Simulation summary

LDA (VWN) run on Ni2RuTi (space group P4/mmm, #123) finished: computed band gap = 0.00 eV
r²SCAN+D3(BJ) run on BiNaSeTe (space group R3m, #160) finished: volume = 29.0 Å³ per atom
r²SCAN+SOC run on In3Na2Br2Cl3 (space group Cm, #8) finished: energy of mixing from Na2In3Br5 and Na2In3Cl5 in the C2/m structure = 0.935 meV/atom
LDA run on Zn2CdMgS4 (space group P-42m, #111), -1% equibiaxial strain in (001) finished: lowest optical phonon at the zone centre (negative if imaginary) = 63.05 cm⁻¹
PET-OMAD-S+D3(BJ) (machine-learned potential) run on Ga2In2STe3 (space group P3m1, #156) (remark: without LO-TO splitting) finished: top optical phonon = 286 cm⁻¹
HSE06 run on BaRaSe2 (space group R-3m, #166), fixed RaSrSe2 cell finished: computed smallest direct gap = 2.907 eV
TPSS run on rubidium hydride (RbH) (space group R3m, #160), fixed CsH cell finished: computed band gap = 3.32 eV [observed: unstrained RbH (Fm-3m): band gap = 4.91 eV (powder, optical transmission)]
r²SCAN+D3(BJ) run on F (space group R-3m) finished: lowest optical phonon at the zone centre (negative if imaginary) = 17.86 cm⁻¹
r²SCAN+D3(BJ) run on hafnium trisulfide (HfS3) (space group P21/m, #11), [100] axis strained uniaxially by +1% (remark: without LO-TO splitting) finished: top optical phonon = 535 cm⁻¹ [observed: unstrained HfS3 (P21/m): highest zone-centre phonon = 527 cm⁻¹ (298 K, Ag mode, Raman)]
PBEsol run on VAg2BaS4 (space group I222, #23) finished: volume = 22.4 Å³ per atom
mBEEF run on SnAu2Li (space group Fm-3m, #225) (remark: doubtful) finished: mean Fermi velocity = 11.45 10⁵ m/s
PBEsol run on Lu4SnC2As (space group P-6m2) finished: volume = 19.0 Å³ per atom